Calculated properties

cubic gadolinium gallium garnet in Ia-3d, No. 230; HSE (remark: in its own antiferromagnetic order); net magnetic moment μ 0.00 μ_B/atom
A15 trivanadium silicide; r²SCAN; a-axis length 4.677 angstrom; vs experiment: a = 4.719 Å (cubic, single crystal, 80 K, undeformed, 24.6 at% Si, Kossel X-ray diffraction)
rhombohedral LaAlO3 in R-3c; r²SCAN; a-axis length 5.368 angstrom; length of lattice vector c 13.110 angstrom; vs experiment: a = 3.792 Å (pseudocubic, 298 K, pseudocubic cell)
gaspéite (nickel carbonate); PBE+U; E_form -1.57 eV/atom; vs experiment: formation enthalpy = -664 kJ/mol, or -1.376 eV/atom (298 K)
orthorhombic barium tetratitanate in Pmmn, No. 59; revPBE; computed smallest direct band-gap energy E_g,dir 2.99 eV
fluorite-type lanthanum dihydride; PBE0; net magnetic moment μ 0.00 μ_B/atom
euclase (BeAlSiO4(OH)); revTPSS; E_form -2.58 eV/atom; vs experiment: formation enthalpy = -2533 kJ/mol (euclase, 298 K)
NaBrO3 in P213; r²SCAN+D3 (remark: of the electrons alone, at long wavelengths); real part of the refractive index 1.65; birefringence 0.000; vs experiment: refractive index = 1.6168 (cubic, at 589 nm)
M-type hexaferrite PbFe12O19; r²SCAN+U; spin magnetic moment μ_S on the iron atom 3.96 Bohr magnetons; spin magnetic moment μ_S on the oxygen atom 0.38 Bohr magnetons
cubic Co3Al2Si3O12 in Ia-3d, No. 230; HSE; computed smallest direct band-gap energy E_g,dir 5.04 eV
monoclinic neodymium dititanate in P21, No. 4; r²SCANh; a-axis length 7.655 angstrom; cell parameter along the b axis 5.477 angstrom; length of lattice vector c 13.075 angstrom; lattice parameter β 98.49 °; vs experiment: a = 7.675, b = 5.466, c = 13.005 Å (monoclinic layered perovskite, ceramic, X-ray diffraction, on the paper's own axes)
NiSO4·H2O in C2/c; r²SCAN+U (remark: in its own antiferromagnetic order); net magnetic moment μ 0.00 μ_B/atom
Mn5Si3-type pentatitanium trisilicide; HSEsol; rigidity modulus μ of the isotropic aggregate 115 GPa; effective isotropic Young modulus Y 280 GPa; polycrystalline Poisson's ratio ν 0.216; c11 334 GPa; c12 128 GPa; c13 59.2 GPa; vs experiment: shear modulus = 96 GPa (single crystal, Hill average of elastic constants measured by resonance), Young's modulus = 268 GPa (nanoindentation), Poisson's ratio = 0.22 (hexagonal D88 (Mn5Si3 type), single crystal, derived from measured single-crystal elastic constants), C11 = 285 GPa (hexagonal Ti5Si3, 298 K), C12 = 106 GPa (single crystal, rectangular parallelepiped resonance), C13 = 53 GPa
FePS3 in C2/m; HSE; computed smallest direct band-gap energy E_g,dir 2.68 eV
monoclinic tungsten tetrachloride in C2/m, No. 12; BLYP; mean atomic volume 63.6 Å³/atom
inverse Heusler Fe2CoGa; r²SCAN+D3; mean atomic volume 11.6 Å³/atom; vs experiment: Fe2CoGa (Fm-3m): volume = 11.99 Å³/atom (diffraction)
brownmillerite-type Sr2Co2O5 in Ima2, No. 46; vdW-DF2; computed band-gap energy 0.00 eV
B1 hafnium nitride, geometry: r2SCAN; RPA; crystal cohesive energy 7.33 eV/atom; vs experiment: cohesive energy = 7.99 eV per atom (NaCl type)
alpha-tellurium dioxide in P41212, No. 92; optB88-vdW; computed band-gap energy 2.89 eV; vs experiment: optical gap = 3.5 eV
C40 niobium disilicide in P6222, No. 180; HSE; mean atomic volume 14.4 Å³/atom; vs experiment: volume = 14.60 Å³/atom (diffraction)
XA-type Fe2CoSi; DFT-LDA; spin magnetic moment μ_S on the iron atom 2.48 Bohr magnetons; spin magnetic moment μ_S on the cobalt atom 1.00 Bohr magnetons
orthorhombic GdNi in Cmcm, No. 63; HSE06+D3; E_form -0.37 eV/atom; vs experiment: formation enthalpy = -60 kJ/mol (by direct synthesis calorimetry)
austenitic Ni2MnGa; vdW-DF2; spin magnetic moment μ_S on the nickel atom 0.35 Bohr magnetons; spin magnetic moment μ_S on the manganese atom 3.39 Bohr magnetons; vs experiment: ordered moment = 0.24 μB (L2_1, for Ni, extrapolated to 0 K, polarised neutron scattering), ordered moment = 3.86 μB (L2_1, for Mn)
CsDyZnTe3 in Cmcm; GGA-PBE; mean atomic volume 37.6 Å³/atom; vs experiment: volume = 35.46 Å³/atom (153 K, diffraction)